First-principles data

Na-Zn-Al compound NaZn2Al2 (I4/mmm, No. 139)
functional: PET-OMat-S (machine-learned potential)
average volume per atom: 20 Å³ per atom

magnesium zinc oxide (MgZn2O3) (P3m1, No. 156), biaxial ε∥ = -3%, (10-10) plane
functional: DFT (LDA)
average volume per atom: 11 Å³ per atom

ordered Mg0.5Zn0.5TiO3 (R3, No. 146), biaxial ε∥ = -0.5%, (0001) plane
functional: rigid-ion Morse (force field)
average volume per atom: 10 Å³ per atom

zinc-blende AsGa, biaxial ε∥ = +1%, (110) plane
functional: MACE-MPA-0 (machine-learned potential)
average volume per atom: 24 Å³ per atom
expt.: unstrained AsGa (F-43m): volume = 22.59 Å³/atom (diffraction)

rutile TiO2 (P42/mnm), -1.5% biaxial strain in the (110) plane
functional: Buckingham (force field)
average volume per atom: 10 Å³ per atom
expt.: unstrained TiO2 (P42/mnm): volume = 10.41 Å³/atom (diffraction)

Co-Ni-Al compound CoNi4Al5 (P4/mmm, No. 123)
functional: PET-MAD-S 1.6 (machine-learned potential)
average volume per atom: 12 Å³ per atom

YAl3InN5 (Imm2)
functional: DFT-r2SCAN
average volume per atom: 10 Å³ per atom

ordered InP0.2As0.8 (I-4m2, No. 119)
functional: DFT-PBEsol
average volume per atom: 28 Å³ per atom